Calculated properties

Compound  Symmetry  measured  Theory  Remark  Heat of formation [eV atom⁻¹]
Ru$_{6}$YLaB$_{4}$  P6/mmm, #191  -  DFT (PBEsol)  doubtful: it includes the strain energy of another functional's geometry  -0.44
3R-niobium disulfide  R3m, #160  NbS2 (phase not stated): formation enthalpy -356 kJ/mol (298.15 K)  rev-vdW-DF2  -  -1.22
Ba4Zn2AsPBi2  Cm  -  DFT (PBEsol)  -  -0.86
MnTaGe$_{4}$  C2/m, #12  -  DFT-LDA  -  -0.11
AgK$_{2}$SbCl$_{6}$  Fm$\bar{3}$m, #225  -  PET-OMat-S (machine-learned potential)  -  -1.39
BiSbScFeO$_{6}$  R3, #146  -  DFT (PBEsol)  -  -1.85
Mo$_{3}$WO$_{12}$  Amm2, #38  -  DFT (PBE)  doubtful: it includes the strain energy of another functional's geometry  -1.90
lithium thiogallate (LiGaS$_{2}$)  R3m, #160  -  PBE+D3(BJ)  -  -1.02
HfTiO4  P21212  HfTiO4 (orthorhombic alpha-PbO2 type, disordered, Pbcn): formation enthalpy -2034 kJ/mol (powder, 298 K, oxide-melt solution calorimetry with tabulated oxide enthalpies)  DFT-LDA  doubtful: it includes the strain energy of another functional's geometry  -3.65
SnZrHf$_{6}$O$_{16}$  Amm2, #38  -  LAK  doubtful: it includes the strain energy of another functional's geometry  -3.63
theta-tantalum nitride  P$\bar{6}$m2, #187  TaN (phase not stated): formation enthalpy -252.4 kJ/mol (298 K)  DFT (PBEsol)  -  -1.37
NbVTa$_{2}$O$_{10}$  Amm2, #38  -  WC  -  -2.67